Calculated properties

When Hf₈AgLaCa₂Ba₄O₂₄ in Pm (temperature: 300) is calculated with HSE06 hybrid DFT, the c-axis lattice thermal conductivity at room temperature from the Boltzmann transport equation with HSE06 is 1.93 W m-1 K-1.
When Cs2Ga2TaO5(AsO4) in P21/m (temperature: 300) is calculated with HSE06 hybrid DFT, the c-axis lattice thermal conductivity at room temperature from the Boltzmann transport equation with HSE06 is 1.04 W m-1 K-1.
When half-Heusler BiPdLa (temperature: 300) is calculated with HSE06 hybrid DFT, the c-axis lattice thermal conductivity at room temperature from the Boltzmann transport equation with HSE06 is 3.52 W m-1 K-1.
We ran HSE06 hybrid DFT on GaIrTeO6 in P42nm (temperature: 300) and found that its c-axis lattice thermal conductivity at room temperature from the Boltzmann transport equation with HSE06 is 34.89 W m-1 K-1.
When BiTlO₃ in R3c (temperature: 300) is calculated with HSE06 hybrid DFT, the c-axis lattice thermal conductivity at room temperature from the Boltzmann transport equation with HSE06 is 2.16 W m-1 K-1.
When WS2 (P63/mmc) is measured, the thermal conductivity is 1.7 W/(m K) (along c, 295 K). When 2H-WS2 in P63/mmc (temperature: 300) is calculated with HSE06+D3, the c-axis lattice thermal conductivity at room temperature from the Boltzmann transport equation with HSE06 is 7.91 W m-1 K-1.
When YHSe in P-6m2 (temperature: 300, grain: 20) is calculated with HSE06 hybrid DFT, the c-axis lattice thermal conductivity at room temperature from the Boltzmann transport equation with HSE06 is 29.82 W m-1 K-1.
When PtCaO₃ in Cmcm (temperature: 300) is calculated with HSE06 hybrid DFT, the c-axis lattice thermal conductivity at room temperature from the Boltzmann transport equation with HSE06 is 22.60 W m-1 K-1.
When full-Heusler Fe2TiGe in Fm-3m (temperature: 300) is calculated with HSE06 hybrid DFT, the c-axis lattice thermal conductivity at room temperature from the Boltzmann transport equation with HSE06 is 49.31 W m-1 K-1.
We ran HSE06 hybrid DFT on La₄BaSi₃O₁₃ in P6₃ (temperature: 300) and found that its c-axis lattice thermal conductivity at room temperature from the Boltzmann transport equation with HSE06 is 1.48 W m-1 K-1.
When V₂ZnK₂O₇ in P-42₁m (temperature: 300) is calculated with HSE06 hybrid DFT, the c-axis lattice thermal conductivity at room temperature from the Boltzmann transport equation with HSE06 is 0.58 W m-1 K-1.
When CuRbO in I4/mmm (temperature: 300) is calculated with HSE06 hybrid DFT, the c-axis lattice thermal conductivity at room temperature from the Boltzmann transport equation with HSE06 is 1.49 W m-1 K-1.
When Cu₂CeSrO₄ in C2/m (temperature: 300, grain: 50) is calculated with HSE06 hybrid DFT, the c-axis lattice thermal conductivity at room temperature from the Boltzmann transport equation with HSE06 is 8.50 W m-1 K-1 and the fraction of bulk lattice thermal conductivity retained at a grain size of 50 nm at room temperature (HSE06) is 39 %.
When La2Ti2O7 in P21 (temperature: 300) is calculated with HSE06 hybrid DFT, the c-axis lattice thermal conductivity at room temperature from the Boltzmann transport equation with HSE06 is 1.11 W m-1 K-1.
We ran HSE06 hybrid DFT on Nb₂HgO₆ in Pbcn (temperature: 300) and found that its c-axis lattice thermal conductivity at room temperature from the Boltzmann transport equation with HSE06 is 2.74 W m-1 K-1.
When Al₃Cs₃OSe₄S in P-1 (temperature: 300) is calculated with HSE06 hybrid DFT, the c-axis lattice thermal conductivity at room temperature from the Boltzmann transport equation with HSE06 is 0.69 W m-1 K-1.
When WBa₂O₅ in Pnma (temperature: 300) is calculated with HSE06 hybrid DFT, the c-axis lattice thermal conductivity at room temperature from the Boltzmann transport equation with HSE06 is 0.90 W m-1 K-1.
When AgDyBaTe₃ in Cmcm (temperature: 300) is calculated with HSE06 hybrid DFT, the c-axis lattice thermal conductivity at room temperature from the Boltzmann transport equation with HSE06 is 0.91 W m-1 K-1.
We ran HSE06 hybrid DFT on Rh₃LaO₆ in C2/m (temperature: 300) and found that its c-axis lattice thermal conductivity at room temperature from the Boltzmann transport equation with HSE06 is 10.73 W m-1 K-1.
Measurements on Si3N4 (P31c) find a thermal conductivity of 59 W/(m K) (300 K). When alpha-silicon nitride (temperature: 300) is calculated with HSE06 hybrid DFT, the c-axis lattice thermal conductivity at room temperature from the Boltzmann transport equation with HSE06 is 176.27 W m-1 K-1.
We ran HSE06 hybrid DFT on SrZn2P2 in P-3m1 (temperature: 300) and found that its c-axis lattice thermal conductivity at room temperature from the Boltzmann transport equation with HSE06 is 6.08 W m-1 K-1.
We ran HSE06 hybrid DFT on ordered CdTe₀.₅S₀.₅ in I-42d (temperature: 300) and found that its c-axis lattice thermal conductivity at room temperature from the Boltzmann transport equation with HSE06 is 5.35 W m-1 K-1.
We ran HSE06 hybrid DFT on CsHf2V3O12 in R-3c (temperature: 300) and found that its c-axis lattice thermal conductivity at room temperature from the Boltzmann transport equation with HSE06 is 1.43 W m-1 K-1.
When Cu₂BaO₄ in C2/m (temperature: 300) is calculated with HSE06 hybrid DFT, the c-axis lattice thermal conductivity at room temperature from the Boltzmann transport equation with HSE06 is 1.89 W m-1 K-1.
We ran HSE06 hybrid DFT on Ge₉O₃N₁₀ in P6₃/m (temperature: 300) and found that its c-axis lattice thermal conductivity at room temperature from the Boltzmann transport equation with HSE06 is 59.40 W m-1 K-1.
When V₂Cu₅LiS₈ in P-42m (temperature: 300) is calculated with HSE06 hybrid DFT, the c-axis lattice thermal conductivity at room temperature from the Boltzmann transport equation with HSE06 is 3.44 W m-1 K-1.
In experiments on Al0.5Ga0.5As (alloy, F-43m), the thermal conductivity is 11 W/(m K) (alloy). We ran HSE06 hybrid DFT on CuAu-ordered GaAlAs2 in P-4m2 (temperature: 300) and found that its c-axis lattice thermal conductivity at room temperature from the Boltzmann transport equation with HSE06 is 39.26 W m-1 K-1.
We ran HSE06 hybrid DFT on BeZnTe₂ in P-4m2 (temperature: 300) and found that its c-axis lattice thermal conductivity at room temperature from the Boltzmann transport equation with HSE06 is 10.50 W m-1 K-1 and its HSE06 gain in phonon thermal conductivity at room temperature on removing isotope scattering is 8.3 %.
Measurements on BAs (cubic, F-43m) find a thermal conductivity of 1300 W/(m K). We ran HSE06 hybrid DFT on BAs (boron arsenide) in P6₃mc (temperature: 300) and found that its c-axis lattice thermal conductivity at room temperature from the Boltzmann transport equation with HSE06 is 694.85 W m-1 K-1.
When BeSeO4 in I-4 (temperature: 300) is calculated with HSE06 hybrid DFT, the c-axis lattice thermal conductivity at room temperature from the Boltzmann transport equation with HSE06 is 11.18 W m-1 K-1.
We ran HSE06 hybrid DFT on ordered Mg₀.₅Zn₀.₅O in P3m1 (temperature: 300) and found that its c-axis lattice thermal conductivity at room temperature from the Boltzmann transport equation with HSE06 is 38.64 W m-1 K-1.
We ran HSE06 hybrid DFT on BiLaBaTe in P4/mmm (temperature: 300) and found that its c-axis lattice thermal conductivity at room temperature from the Boltzmann transport equation with HSE06 is 4.22 W m-1 K-1.